β-CuCNS (space group P6$_{3}$mc, #186) | r²SCAN-L | V/N: 17.1 Å³/atom; vs observed: CuCNS (Pbca): volume 16.53 Å³/atom (diffraction)
MoO2 (space group R3m) | rev-vdW-DF2 | median energy of optical transitions: 4.009 eV
Si2SnGe (space group P-4m2), 3 + 3 superlattice | r²SCAN | V/N: 24.2 Å³/atom
orthorhombic ScCoC$_{2}$ (space group Amm2, #38) | MACE-MPA-0 (machine-learned potential) | G$_{VRH}$: 102.3 GPa | Young's modulus (Voigt–Reuss–Hill average): 258.7 GPa | isotropic Poisson ratio (VRH): 0.264 | polycrystalline longitudinal sound velocity: 7.956 km s⁻¹ | transverse sound velocity v$_{t}$ of the polycrystalline aggregate: 4.503 km s⁻¹ | elastic-constant Debye temperature T$_{D}$: 680.3 K
monoclinic CoIrPt$_{2}$Cu$_{2}$ (space group C2/m, #12), 1/1 SL | MACE-MPA-0 (machine-learned potential) | G$_{VRH}$: 86.37 GPa | Young's modulus (Voigt–Reuss–Hill average): 229.0 GPa | largest normal-mode wavenumber at the simulation cell's Brillouin-zone center: 224.9 cm⁻¹ | isotropic Poisson ratio (VRH): 0.326 | polycrystalline longitudinal sound velocity: 4.637 km s⁻¹ | transverse sound velocity v$_{t}$ of the polycrystalline aggregate: 2.359 km s⁻¹
monoclinic Co$_{2}$Ni$_{2}$In$_{2}$BiSb (space group Pm, #6), 2/2 SL | vdW-DF-C09 | density of states within about 0.4 eV of the Fermi energy: 0.839 states/eV per atom
Ti3Sn (space group Pm-3m) | PBEsol+DMFT | highest long-lived on-site d-electron moment in the paramagnetic (PM) phase: 0.379 Bohr magnetons | instantaneous d-shell moment (maximum over sites): 1.701 Bohr magnetons | m*/m$_{band}$: 1.357
trigonal GeInBiSe (space group P3m1, #156) | MACE-MPA-0+D3(BJ) (machine-learned potential) | G$_{VRH}$: 11.46 GPa | Young's modulus (Voigt–Reuss–Hill average): 31.19 GPa | c$_{11}$: 58.59 GPa | c$_{12}$: 29.11 GPa | c$_{13}$: 30.94 GPa | c$_{33}$: 41.30 GPa
trigonal CaZnBiH (space group P3m1, #156) | HSE06 | calculated band-gap energy: 1.15 eV
monoclinic CaLaCuSe$_{3}$ (space group P2$_{1}$/m, #11) | PET-OMat-S (machine-learned potential) | elastic-constant Debye temperature T$_{D}$: 214.8 K
trigonal MgYCuAsP (space group P3m1, #156), 2/2 SL | PET-OMAD-S (machine-learned potential) | bulk modulus: 77 GPa
cubic GdIr$_{3}$C (space group Pm$\bar{3}$m, #221) | PET-OMat-S (machine-learned potential) | bulk modulus: 230 GPa
cubic ZrTiMn$_{4}$ (space group F$\bar{4}$3m, #216) | BLYP | magnetic moment: 0.41 μ_B/atom
monoclinic SrNiCuAu (space group Pc, #7), 2/2 SL | GGA-PBEsol (remark: doubtful: the average over energy may be far from the value at the Fermi level itself, and can even change the other way) | density of states within about 0.4 eV of the Fermi energy: 0.556 states/eV per atom
monoclinic Ba$_{2}$CPNBr$_{2}$ (space group Cm, #8) | LDA | formation energy: -1.50 eV/atom
V2Ni3Pd3 (space group Pmmn), 2 + 2 superlattice | PET-OMat-S (machine-learned potential) | G$_{VRH}$: 80.23 GPa | Young's modulus (Voigt–Reuss–Hill average): 210.8 GPa | isotropic Poisson ratio (VRH): 0.314 | polycrystalline longitudinal sound velocity: 5.562 km s⁻¹ | transverse sound velocity v$_{t}$ of the polycrystalline aggregate: 2.898 km s⁻¹ | elastic-constant Debye temperature T$_{D}$: 410.8 K